SiPt (Pmma) by PBEsol -> DOS within ~0.2 eV of E$_{F}$ 0.346 states/eV per atom, intraband plasma frequency ω$_{p}$ (isotropic average) 6.101 eV, direction-averaged ρλ 11.14 10⁻¹⁶ Ω m² [experiment: SiPt (Pnma): plasma energy 3.69 eV (film, IR ellipsometry)]
rock-salt TiC (Fm-3m), +1.6% biaxial strain in the (110) plane by RPBE -> DOS within ~0.2 eV of E$_{F}$ 0.153 states/eV per atom, mean magnitude of the group velocity on the Fermi surface 5.592 10⁵ m/s, intraband plasma frequency ω$_{p}$ (isotropic average) 3.602 eV, direction-averaged ρλ 23.32 10⁻¹⁶ Ω m², ΔE vs. the undeformed cell 8.348 meV per atom, mean in-plane stress σ$_{∥}$ (positive = tensile) 7.881 GPa
VWC (I-4m2) by r²SCAN -> DOS within ~0.2 eV of E$_{F}$ 0.659 states/eV per atom, Hill-averaged shear modulus G$_{H}$ 123.9 GPa, aggregate Young's modulus Y (VRH) 316.6 GPa, elastic stiffness coefficient c$_{11}$ 572.3 GPa, elastic stiffness coefficient c$_{12}$ 140.4 GPa, elastic stiffness coefficient c$_{13}$ 158.7 GPa
AuGa2 (Fm-3m) by RPBE+D3 -> DOS within ~0.2 eV of E$_{F}$ 0.318 states/eV per atom, mean magnitude of the group velocity on the Fermi surface 11.24 10⁵ m/s
AlCu (P6$_{3}$/mmc) by WC -> DOS within ~0.2 eV of E$_{F}$ 0.319 states/eV per atom, mean magnitude of the group velocity on the Fermi surface 7.309 10⁵ m/s
L12 Pd$_{3}$Sc (Pm-3m) by PBEsol -> DOS within ~0.2 eV of E$_{F}$ 0.665 states/eV per atom, mean magnitude of the group velocity on the Fermi surface 3.681 10⁵ m/s, Hill-averaged shear modulus G$_{H}$ 71.22 GPa, aggregate Young's modulus Y (VRH) 187.3 GPa, elastic stiffness coefficient c$_{11}$ 228.8 GPa, elastic stiffness coefficient c$_{12}$ 138.6 GPa
Y$_{2}$C (R-3m), -1% biaxial strain parallel to (0001) by PBEsol -> DOS within ~0.2 eV of E$_{F}$ 0.886 states/eV per atom, mean magnitude of the group velocity on the Fermi surface 2.317 10⁵ m/s, intraband plasma frequency ω$_{p}$ (isotropic average) 2.688 eV, ħω_p,ab 3.018 eV, unscreened plasma frequency along c 1.861 eV, direction-averaged ρλ 17.43 10⁻¹⁶ Ω m²
TaW2 (I4/mmm) by PBE -> DOS within ~0.2 eV of E$_{F}$ 0.412 states/eV per atom, mean magnitude of the group velocity on the Fermi surface 7.644 10⁵ m/s
HfCl$_{2}$ (Fm-3m) by SCAN -> DOS within ~0.2 eV of E$_{F}$ 1.411 states/eV per atom, mean magnitude of the group velocity on the Fermi surface 1.860 10⁵ m/s
WHfN (P3m1), fixed HfWC cell by PBE -> DOS within ~0.2 eV of E$_{F}$ 0.382 states/eV per atom, mean magnitude of the group velocity on the Fermi surface 5.692 10⁵ m/s
YCu (Pm-3m) by r²SCAN -> DOS within ~0.2 eV of E$_{F}$ 0.541 states/eV per atom, mean magnitude of the group velocity on the Fermi surface 6.388 10⁵ m/s, Hill-averaged shear modulus G$_{H}$ 37.32 GPa, aggregate Young's modulus Y (VRH) 96.01 GPa, elastic stiffness coefficient c$_{11}$ 124.9 GPa, elastic stiffness coefficient c$_{12}$ 49.81 GPa [experiment: C11 116 GPa, C12 47.7 GPa]
gamma''-NbNi3 (I4/mmm) by LDA -> DOS within ~0.2 eV of E$_{F}$ 0.399 states/eV per atom, mean magnitude of the group velocity on the Fermi surface 4.184 10⁵ m/s
MoTaCAs (P3m1) by PBE -> DOS within ~0.2 eV of E$_{F}$ 0.383 states/eV per atom, mean magnitude of the group velocity on the Fermi surface 3.094 10⁵ m/s
Mo$_{2}$CaAs$_{2}$ (I4/mmm) by vdW-DF -> DOS within ~0.2 eV of E$_{F}$ 0.702 states/eV per atom
rock salt ZrN (Fm-3m), under 8 GPa by PBEsol -> DOS within ~0.2 eV of E$_{F}$ 0.315 states/eV per atom, mean magnitude of the group velocity on the Fermi surface 10.63 10⁵ m/s, intraband plasma frequency ω$_{p}$ (isotropic average) 9.112 eV, direction-averaged ρλ 6.455 10⁻¹⁶ Ω m² [experiment: ZrN (Fm-3m): plasma energy 7.35 eV (film, 295 K, Drude-Lorentz fit to published optical spectra)]
NaTaAs2 (R-3m) by MS2 -> DOS within ~0.2 eV of E$_{F}$ 0.346 states/eV per atom, mean magnitude of the group velocity on the Fermi surface 5.190 10⁵ m/s
hexagonal ReB$_{2}$, under 12 GPa by r²SCAN -> DOS within ~0.2 eV of E$_{F}$ 0.193 states/eV per atom
CaNiH3 (Pm-3m) by AM05 -> DOS within ~0.2 eV of E$_{F}$ 0.165 states/eV per atom
MoNbCN (P3m1) by AM05 -> DOS within ~0.2 eV of E$_{F}$ 0.293 states/eV per atom, mean magnitude of the group velocity on the Fermi surface 3.436 10⁵ m/s
AgLaSb$_{2}$ (P4/nmm) by PBE (remark: doubtful) -> DOS within ~0.2 eV of E$_{F}$ 0.271 states/eV per atom
Al$_{2}$SnC$_{2}$ (P-3m1) by PBE -> DOS within ~0.2 eV of E$_{F}$ 0.243 states/eV per atom
VWC$_{2}$ (P-3m1) by LDA+SOC -> DOS within ~0.2 eV of E$_{F}$ 0.652 states/eV per atom, mean magnitude of the group velocity on the Fermi surface 3.312 10⁵ m/s
Zn$_{2}$CaSb$_{2}$ (P-3m1), -1% biaxial strain parallel to (0001) by PBE -> DOS within ~0.2 eV of E$_{F}$ 0.029 states/eV per atom
YSi$_{2}$ (R-3m) by r²SCAN -> DOS within ~0.2 eV of E$_{F}$ 0.418 states/eV per atom, mean magnitude of the group velocity on the Fermi surface 5.773 10⁵ m/s, intraband plasma frequency ω$_{p}$ (isotropic average) 4.399 eV, unscreened plasma frequency along c 3.197 eV, direction-averaged ρλ 15.97 10⁻¹⁶ Ω m², basal-plane resistivity scaling figure of merit (ρ$_{0λ}$) 13.29 10⁻¹⁶ Ω m²
D022 Al$_{3}$V, under 3 GPa by r²SCAN (remark: doubtful) -> DOS within ~0.2 eV of E$_{F}$ 0.153 states/eV per atom
body-centered cubic Na, shear strain of +1.12% between the [110] and [001] directions by LDA -> DOS within ~0.2 eV of E$_{F}$ 0.456 states/eV per atom, mean magnitude of the group velocity on the Fermi surface 10.77 10⁵ m/s, intraband plasma frequency ω$_{p}$ (isotropic average) 6.055 eV, direction-averaged ρλ 13.93 10⁻¹⁶ Ω m² [experiment: unstrained Na (bcc, Im-3m): plasma energy 5.71 eV (optical)]
TiAgS$_{2}$ (P-3m1) by RPBE -> DOS within ~0.2 eV of E$_{F}$ 0.698 states/eV per atom, mean magnitude of the group velocity on the Fermi surface 2.925 10⁵ m/s
CuAlTi$_{2}$ (P4mm), fixed Ti$_{2}$RuCu cell by PBEsol (remark: doubtful: the average over energy may be far from the value at the Fermi level itself, and can even change the other way) -> DOS within ~0.2 eV of E$_{F}$ 1.002 states/eV per atom
Ni$_{3}$O$_{2}$ (R-3m) by PBEsol -> DOS within ~0.2 eV of E$_{F}$ 0.869 states/eV per atom, Hill-averaged shear modulus G$_{H}$ 20.12 GPa, aggregate Young's modulus Y (VRH) 56.60 GPa, Poisson's ratio (Voigt–Reuss–Hill average) 0.406, longitudinal wave speed c$_{L}$ in a polycrystal 4.467 km/s, S-wave velocity of the polycrystalline material 1.773 km/s
WC-type ZrTe by PBEsol (remark: doubtful) -> DOS within ~0.2 eV of E$_{F}$ 0.141 states/eV per atom
RuIrGeTi (P4mm) by AM05 -> DOS within ~0.2 eV of E$_{F}$ 0.765 states/eV per atom, mean magnitude of the group velocity on the Fermi surface 2.657 10⁵ m/s
YTe (P-6m2), fixed ZrTe cell by PBEsol -> DOS within ~0.2 eV of E$_{F}$ 1.201 states/eV per atom, mean magnitude of the group velocity on the Fermi surface 2.890 10⁵ m/s